Q: What does HSE06@PBE give for the (110) surface of zinc-blende GaSb (space group F-43m) (13.0 Å film)?
A: The calculated direct gap E_g,dir is 1.286 eV.
In the lab, bulk GaSb (zinc blende, F-43m) shows a band gap of 0.81 eV (0 K, low-temperature photoluminescence).

Q: What does DFT (r2SCAN) give for a (100)-oriented Bi₂NbVO₈ surface (space group I-4m2, no. 119) (11.1 Å film)?
A: The calculated direct gap E_g,dir is 2.939 eV.